PBEsol run on Zn2Si (space group Fm-3m, #225), ε_biax = +2% in the (001) plane finished: volume per atom = 16.6 A^3/atom
r2SCAN run on TiAgB (space group Cmcm, #63), (100) biaxial strain, ε_∥ = +2.4%, ε_⊥ = 0 finished: lowest zone-center optical phonon frequency (negative if imaginary) = 128.3 cm⁻¹
HSE06 run on InAlPAs (space group R3m, #160), (0001) biaxial strain, ε_∥ = +1%, ε_⊥ = 0 finished: theoretical minimum vertical band gap = 1.943 eV
HSE12 run on NaLiBe2Bi2 (space group P-3m1) finished: theoretical energy band gap = 0.94 eV
MACE-MPA-0 (machine-learned potential) run on Al2BP3 (space group Imm2, #44), ε_biax = +0.75% in the (001) plane finished: total energy per atom referenced to zero strain = 0.716 meV atom⁻¹, average in-plane stress (σ_xx + σ_yy)/2 (tensile > 0) = 0.861 GPa
r2SCAN+D3(BJ) run on AlSBr (space group C2/m, #12) finished: mean first-shell distance ⟨R⟩ for the Br site = 2.247 Å
PBEsol+DMFT run on ScTiIr2 (space group Cmmm, #65), lattice fixed to that of ScHfIr2 finished: long-time d-shell moment in the paramagnet (maximum over sites) = 0.144 μB, maximum equal-time d-shell moment = 1.560 μB, quasiparticle mass renormalisation = 1.109
PBEsol run on Cs2NaAlH6 (space group Fm-3m, #225) finished: lowest zone-center optical phonon frequency (negative if imaginary) = 80.97 cm⁻¹, ε_∞ (isotropic average) = 3.895, direction-averaged n(0) = 1.974, birefringence Δn (n_e − n_o) = 0.000
HSE06 run on NiB4 (space group R-3m, #166) finished: theoretical energy band gap = 0.00 eV
PBEsol+U run on CdZn5S3Se3 (space group P3m1) finished: theoretical minimum vertical band gap = 1.427 eV
PBEsol run on VPbO2 (space group R-3m, #166), uniaxial strain ε = +1% along [1-100] finished: mean strain normal to the load axis = -0.695 %
HSE12+SOC run on Hf2TaNb3N6 (space group R32, #155) finished: theoretical energy band gap = 0.00 eV
PBEsol+D3(BJ) run on CdZn4S3Se2 (space group R3m, #160) finished: average electron effective mass = 0.13 m0
SCAN run on TiMnRhSn (space group F-43m), on the lattice of TiMnRhGe finished: theoretical energy band gap = 0.32 eV
EAM (force field) run on Zr4Ta4CuAu3 (space group I4mm, #107) (remark: doubtful: it relaxed to a cell whose proportions differ from the given one's by over 8%) finished: volume per atom = 19.3 A^3/atom
TASK run on Au2S (space group Pn-3m, #224) finished: theoretical energy band gap = 3.12 eV
OFR2 run on Ta2CoRu5 (space group I4/mmm), at 3 GPa finished: volume per atom = 13.8 A^3/atom
HSE06 run on NaVNiAs2 (space group I-4m2, #119) finished: D(E) averaged from about 0.2 eV below to about 0.2 eV above E_F = 0.161 states/eV per atom
PET-OMat-S (machine-learned potential) run on ScTiAg4Al2 (space group P4/mmm, #123) finished: formation enthalpy = -0.22 eV per atom
HSE06 run on Mo2WRu3Ni6 (space group C2/m, #12) finished: D(E) averaged from about 0.4 eV below to about 0.4 eV above E_F = 0.540 states/eV per atom, excess enthalpy over a mechanical mixture of P4/mmm WRuNi2 and P4/mmm MoRuNi2 = -0.976 meV atom⁻¹
r2SCAN run on Cs2Ga2SeTe3 (space group C2, #5) finished: lowest zone-center optical phonon frequency (negative if imaginary) = 28.33 cm⁻¹, ε_∞ (isotropic average) = 5.936, direction-averaged n(0) = 2.436
PBEsol run on CdHg2ZnTe2S2 (space group Cm, #8) finished: volume per atom = 27.8 A^3/atom
EV93 run on Hf2CrMn2Fe (space group C2/m, #12) (remark: doubtful) finished: theoretical energy band gap = 0.00 eV
SevenNet-l3i5 (machine-learned potential) run on TiCu3Al4 (space group P4/mmm, #123) (remark: doubtful: it relaxed to a cell whose proportions differ from the given one's by over 8%) finished: formation enthalpy = -0.26 eV per atom
BEEF-vdW run on Ti3HfAl8 (space group P3m1, #156) finished: formation enthalpy = -0.37 eV per atom
PET-OMat-S (machine-learned potential) run on Al5P3BiSb (space group R3m, #160) finished: volume per atom = 24.7 A^3/atom
r2SCAN+D3(BJ) run on Hf2S2SeTe (space group P3m1, #156) finished: lowest zone-center optical phonon frequency (negative if imaginary) = 20.88 cm⁻¹
LDA run on IrGaO4 (space group I41md, #109) finished: D(E) averaged from about 0.4 eV below to about 0.4 eV above E_F = 0.365 states/eV per atom
r2SCAN+rVV10 run on BaSrIrGa (space group R3m, #160) finished: volume per atom = 34.3 A^3/atom
MS0 run on TiTe2 (space group Fd-3m, #227) finished: volume per atom = 28.3 A^3/atom [experimental value: TiTe2 (P-3m1): volume = 26.76 Å³/atom (diffraction)]
PBEsol run on MgCd3S3Se (space group P3m1), -2.4% biaxial strain in the (0001) plane (remark: doubtful) finished: ε_∞ (isotropic average) = 5.962, direction-averaged n(0) = 2.442
LDA run on Y3GaN (space group Pm-3m), -0.8% uniaxial strain along [001] finished: D(E) averaged from about 0.2 eV below to about 0.2 eV above E_F = 0.338 states/eV per atom, total energy per atom referenced to zero strain = 0.905 meV atom⁻¹, uniaxial tensile stress (negative in compression) = -1.733 GPa